Computed values

According to SevenNet-0 (machine-learned potential), Rb2AgCrF6 (space group Fm-3m) has a volume of 17 Å³ per atom.
At the LDA level, galena (PbS) shows a volume of 25 Å³ per atom. When PbS (Fm-3m) is measured, the volume is 26.06 Å³/atom (250 K, diffraction).
At the PBE+D3(BJ) level, ClNbP (space group P-6m2) shows a volume of 18 Å³ per atom.
At the rigid-ion Morse (force field) level, Mg3Mn4O7 (space group Immm) (-2.4% equibiaxial strain in (100)) shows a volume of 10 Å³ per atom.
At the PET-MAD-S 1.6 (machine-learned potential) level, AsGa (+2.4% equibiaxial strain in (110)) shows a volume of 24 Å³ per atom. In the lab, unstrained AsGa (F-43m) shows a volume of 22.59 Å³/atom (diffraction).
According to PBE, Al3AsSb2 (space group Imm2) (remark: doubtful) has a volume of 28 Å³ per atom.
At the GFN1-xTB (tight binding) level, Ag3Br2I (space group P-3m1) shows a volume of 26 Å³ per atom.
According to PBE, KLiO6Ta2 (space group R32) (3 GPa) has a volume of 12 Å³ per atom.
According to PBEsol, GeO8Si2Sn (space group Cmmm) has a volume of 9 Å³ per atom.
According to PBE, BeCd3SeTe4Zn (space group C222) has a volume of 31 Å³ per atom.
At the GFN1-xTB (tight binding) level, InGa4AlP6 (space group R3) (-2% biaxial strain in the (0001) plane) shows a volume of 22 Å³ per atom.
According to GFN1-xTB (tight binding), SnSi5C6 (space group Pm) (-1.5% biaxial strain in the (001) plane) has a volume of 11 Å³ per atom.
At the optB88-vdW level, 2H-WSe2 (space group P63/mmc) (at 1.5 GPa) shows a volume of 21 Å³ per atom. Experiment gives WSe2 (P63/mmc) at ambient pressure a volume of 20.15 Å³/atom (diffraction).
At the CHGNet 0.3.0 (machine-learned potential) level, C2Si (space group P3m1) (-3.6% biaxial strain in the (0001) plane) shows a volume of 8 Å³ per atom.
At the r²SCAN level, O2Zr (space group Pca2_1) (+0.5% equibiaxial strain in (001)) shows a volume of 11 Å³ per atom. In experiments on unstrained O2Zr (Pca21), the volume is 11.28 Å³/atom (diffraction).
According to PBEsol, YInN2 (space group P4/nmm) (+1.5% biaxial strain in the (001) plane) has a volume of 14 Å³ per atom.
According to PBE, rock-salt BrNa (space group Fm-3m) (-1.2% equibiaxial strain in (001)) has a volume of 27 Å³ per atom. As measured, unstrained BrNa (Fm-3m) has a volume of 26.64 Å³/atom (diffraction).
At the EAM (force field) level, AgCuPt (space group P3m1) shows a volume of 14 Å³ per atom.
According to LDA, Bi3SbTe6 (space group R3m) (-3% equibiaxial strain in (0001)) has a volume of 32 Å³ per atom.
According to PBEsol, AgCoCu (space group P3m1) (-3% equibiaxial strain in (0001)) has a volume of 12 Å³ per atom.
At the CHGNet 0.3.0 (machine-learned potential) level, CuO (space group P42/mmc) (-3% biaxial strain in the (001) plane) shows a volume of 11 Å³ per atom. Measurements on unstrained CuO (C2/c) find a volume of 10.13 Å³/atom (diffraction).
At the MACE-MPA-0 (machine-learned potential) level, C2Nb2TaW (space group P3m1) shows a volume of 14 Å³ per atom.
At the PBEsol level, NbRu (space group P4/mmm) (at 3 GPa) shows a volume of 15 Å³ per atom. As measured, NbRu (P4/mmm) at ambient pressure has a volume of 15.21 Å³/atom (diffraction).
According to PBE, CdSeTe3Zn3 (space group P3m1) (3 GPa) has a volume of 28 Å³ per atom.